Calculated properties

AM05 gives LuVF6 (Fm-3m, no. 225) a calculated band gap Eg of 0.00 eV.

MN15 gives α-PbO (P4/nmm) (-1% uniaxial strain along [100]) a calculated band gap Eg of 3.40 eV. As measured, unstrained PbO (tetragonal alpha-PbO, P4/nmm) has a band gap of 1.9 eV (optical measurement).

HSE predicts that BeCd3Te4 (I-42m, no. 121) has a calculated band gap Eg of 2.00 eV.

GGA-PBEsol predicts that Ta3Ir4Ti (P4/mmm, no. 123) has a calculated band gap Eg of 0.00 eV.

r²SCAN predicts that TiRu2RhAl2 (P4mm) has a calculated band gap Eg of 0.00 eV.

HSE predicts that ScAuV2O7 (C2) has a calculated band gap Eg of 3.10 eV.

GGA-PBEsol predicts that MgY (Pm-3m, no. 221) (on the lattice of MgLa) has a calculated band gap Eg of 0.00 eV.

HSE06+D3(BJ) gives ZnBi2Se4 (R3m, no. 160) a calculated band gap Eg of 0.77 eV.